Computed values

Q: What does SevenNet-0 (machine-learned potential) give for RuCo2Pt5Ni2 in P2/m?
A: The atomic volume is 13.7 Å³ per atom.

Q: What does r2SCAN+D3(BJ)-ATM give for C6H4Br2O2S in Pc (+2% biaxial strain in the (001) plane)?
A: The atomic volume is 14.1 Å³ per atom.

Q: What does r2SCAN+SOC give for Ta4Ru2NiAl9 in P4mm (-1.5% biaxial strain in the (001) plane)?
A: The atomic volume is 15.0 Å³ per atom.

Q: What does HSE06 give for GdPd2Si2 in I4/mmm (-4.5% uniaxial strain along [001])?
A: The atomic volume is 17.0 Å³ per atom.

Task: estimate the r²SCAN result for CaBi2TiO6 in R3.
Answer: atomic volume 14.1 Å³ per atom

Q: What does PBEsol give for Ba2TcSe4 in I4/mmm (+2.4% biaxial strain in the (100) plane)?
A: The atomic volume is 27.9 Å³ per atom.

Task: estimate the MACE-MPA-0 (machine-learned potential) result for SnO2 in Pbca.
Answer: atomic volume 13.1 Å³ per atom
Experiment gives SnO2 (P42/mnm) a volume of 11.92 Å³/atom (diffraction).

Q: What does r²SCAN give for BaNbO3 in Pm-3m (at 12 GPa)?
A: The atomic volume is 13.0 Å³ per atom.
In the lab, BaNbO3 (Pm-3m) at ambient pressure shows a volume of 13.18 Å³/atom (diffraction).

Task: estimate the PBEsol result for Pt3Cu4 in R3m (+3% biaxial strain in the (10-10) plane).
Answer: atomic volume 13.7 Å³ per atom

Q: What does MACE-MPA-0 (machine-learned potential) give for SnGe2O6 in P-31m?
A: The atomic volume is 10.5 Å³ per atom.

Q: What does r²SCAN give for MgTi2O4 in Fd-3m (+1.2% uniaxial strain along [111])?
A: The atomic volume is 10.9 Å³ per atom.

Task: estimate the r²SCAN result for Ba2Mn2Rh2As3P in C2 (at 4.5 GPa).
Answer: atomic volume 19.4 Å³ per atom

Task: estimate the HISS result for CuPtNiGa in P4/nmm.
Answer: atomic volume 12.7 Å³ per atom

Task: estimate the PET-OMat-S (machine-learned potential) result for MnRePt6Ni in Fmm2.
Answer: atomic volume 14.6 Å³ per atom

Q: What does PBEsol give for Sr2AuPd3Ga4 in P-4m2?
A: The atomic volume is 20.0 Å³ per atom.

Task: estimate the r2SCAN+rVV10 result for PtAgCu2Al6 in P3m1.
Answer: atomic volume 15.6 Å³ per atom

Task: estimate the SevenNet-l3i5 (machine-learned potential) result for Y2Zr2O7 in Fd-3m (+3.6% uniaxial strain along [001]).
Answer: atomic volume 13.8 Å³ per atom

Task: estimate the MACE-MPA-0 (machine-learned potential) result for CoPt6In in P4/mmm (remark: not the ground state).
Answer: atomic volume 15.6 Å³ per atom

Q: What does r²SCAN give for AlHfTaO6 in P4_2nm?
A: The atomic volume is 11.0 Å³ per atom.

Task: estimate the vdW-DF3-opt2 result for La2Ru3CoPb4 in P-4m2.
Answer: atomic volume 23.1 Å³ per atom

Q: What does PET-OMAD-S+D3(BJ) (machine-learned potential) give for W4Se5S3 in Cm?
A: The atomic volume is 18.0 Å³ per atom.

Q: What does vdW-DF-cx give for Zr4ZnC2Bi in P-6m2?
A: The atomic volume is 17.6 Å³ per atom.

Q: What does r²SCAN give for Zr5Te4 in I4/m?
A: The atomic volume is 25.4 Å³ per atom.
Experimentally, it has a volume of 24.74 Å³/atom (293 K, diffraction).

Task: estimate the HSE06+D3 result for C8H4N2 in P2_1/c.
Answer: atomic volume 11.4 Å³ per atom
When C8H4N2 (P21/c) is measured, the volume is 11.77 Å³/atom (293 K, diffraction).

Q: What does LDA give for TiCrAlC in P-3m1?
A: The atomic volume is 11.9 Å³ per atom.

Q: What does MACE-MPA-0 (machine-learned potential) give for HfAuZn4 in P6/mmm (-0.8% uniaxial strain along [0001])?
A: The atomic volume is 16.2 Å³ per atom.

Q: What does PBEsol give for BaSnS3 in Cmcm?
A: The atomic volume is 24.0 Å³ per atom.

Task: estimate the PBEsol result for Mn4GaGe3 in R3.
Answer: atomic volume 12.8 Å³ per atom

Task: estimate the rev-vdW-DF2 result for V2RhPt in Cmmm.
Answer: atomic volume 13.7 Å³ per atom

Q: What does LDA give for HfSnSe4 in P-3m1 (-1% biaxial strain in the (0001) plane)?
A: The atomic volume is 23.7 Å³ per atom.

Task: estimate the SevenNet-l3i5 (machine-learned potential) result for MgSnGeO5 in C2/c.
Answer: atomic volume 12.3 Å³ per atom

Q: What does revTPSS give for HgMg2S2Te in P3m1 (+1% uniaxial strain along [0001])?
A: The atomic volume is 27.2 Å³ per atom.